cubic Al<sub>4</sub>Mg<sub>19</sub>Ra<sub>6</sub> [#216] was studied in r²SCAN, where its mean atomic volume equals 29.6 Å3/atom.
rhombohedral K<sub>28</sub>H<sub>26</sub>O [#160] was studied in r2SCAN+rVV10, where its mean atomic volume equals 22.4 Å3/atom.
Within r²SCAN, rhombohedral Ti<sub>8</sub>Au<sub>3</sub>N<sub>6</sub> [#166] is found to have a mean atomic volume of 11.8 Å3/atom.
Within r2SCAN+rVV10, monoclinic GaNi<sub>12</sub>Te<sub>20</sub>Cl<sub>3</sub> [#12] is found to have a mean atomic volume of 23.6 Å3/atom.
Within r²SCAN, rhombohedral Pt<sub>2</sub>ThNd<sub>2</sub> [#148] is found to have a mean atomic volume of 26.6 Å3/atom.
Mg4Ge2Te3 [P63/mmc] was studied in r2SCAN+rVV10, where its mean atomic volume equals 23.9 Å3/atom.
Tm2Be2O5 [P-1] was studied in r²SCAN, where its mean atomic volume equals 11.9 Å3/atom.
Within r2SCAN+rVV10, RaTiN2 [Cmce] is found to have a mean atomic volume of 18.5 Å3/atom.
triclinic (H<sub>3</sub>O)Ti<sub>2</sub>O<sub>3</sub>(HF)F<sub>3</sub>·2H<sub>2</sub>O [#2] was studied in r²SCAN, where its mean atomic volume equals 9.7 Å3/atom.
Within r²SCAN, orthorhombic SnIn<sub>2</sub>Cd<sub>3</sub>Hf<sub>2</sub> [#47] is found to have a mean atomic volume of 21.2 Å3/atom.
trigonal ScNi<sub>2</sub>CuTe<sub>8</sub> [#164] was studied in r2SCAN+rVV10, where its mean atomic volume equals 24.4 Å3/atom.
orthorhombic SnZr<sub>2</sub>Ge<sub>2</sub>Te [#63] was studied in r²SCAN, where its mean atomic volume equals 21.5 Å3/atom.
BaLa5AlSnN2 [P4/mmm] was studied in r²SCAN, where its mean atomic volume equals 27.6 Å3/atom.
SrC2 [Pa-3] was studied in r²SCAN, where its mean atomic volume equals 19.6 Å3/atom. In experiments on SrC2 (I4/mmm), the volume is 19.09 Å³/atom (diffraction).
Within r²SCAN, monoclinic NiY<sub>3</sub>Si<sub>3</sub> [#12] is found to have a mean atomic volume of 20.3 Å3/atom.
orthorhombic Al<sub>8</sub>Th<sub>3</sub>La [#59] was studied in r²SCAN, where its mean atomic volume equals 23.8 Å3/atom.
Within r²SCAN, cubic Ta<sub>3</sub>HfCs<sub>2</sub>O<sub>9</sub>F<sub>3</sub> [#198] is found to have a mean atomic volume of 16.6 Å3/atom.
SrNbCN [Pmmn] was studied in r²SCAN, where its mean atomic volume equals 16.0 Å3/atom.
monoclinic TaCu<sub>5</sub>O<sub>6</sub> [#12] was studied in r2SCAN+U+rVV10, where its mean atomic volume equals 11.8 Å3/atom.
Within r2SCANh, RbK2NaIn4O8 [R-3m] is found to have a mean atomic volume of 14.1 Å3/atom.
Within r²SCAN, GeSBrCl [Pna21] is found to have a mean atomic volume of 31.4 Å3/atom.
Within r²SCAN, trigonal Mg<sub>2</sub>Li<sub>4</sub>SiSe<sub>2</sub> [#164] is found to have a mean atomic volume of 19.4 Å3/atom.
monoclinic Cu<sub>7</sub>O<sub>8</sub> [#12] was studied in r2SCAN+U+rVV10, where its mean atomic volume equals 10.5 Å3/atom.
orthorhombic Ta<sub>2</sub>Hf<sub>2</sub>Y<sub>3</sub>LaN<sub>10</sub> [#38] was studied in r²SCAN, where its mean atomic volume equals 13.1 Å3/atom.
tetragonal RuTh<sub>13</sub>SrS<sub>13</sub> [#123] was studied in r²SCAN, where its mean atomic volume equals 23.7 Å3/atom.
Al5SbSi2Te4 [C2/m] was studied in r2SCAN+D4, where its mean atomic volume equals 29.2 Å3/atom.
trigonal Zn<sub>14</sub>CuTlS<sub>16</sub> [#156] was studied in r2SCANh, where its mean atomic volume equals 19.9 Å3/atom.
Within GGA-PBEsol, Th2Co2In [P4/mbm] is found to have a mean atomic volume of 20.1 Å3/atom.
K5As4 [C2/m] was studied in GGA-PBEsol, where its mean atomic volume equals 31.5 Å3/atom.
Within r²SCAN, tetragonal AgYO<sub>2</sub> [#141] is found to have a mean atomic volume of 16.1 Å3/atom.
Within r2SCAN+D4, orthorhombic Fr<sub>3</sub>SbTe<sub>3</sub> [#62] is found to have a mean atomic volume of 53.0 Å3/atom.
cubic Cu<sub>3</sub>La<sub>3</sub>Sb<sub>4</sub> [#220] was studied in r²SCAN, where its mean atomic volume equals 24.1 Å3/atom.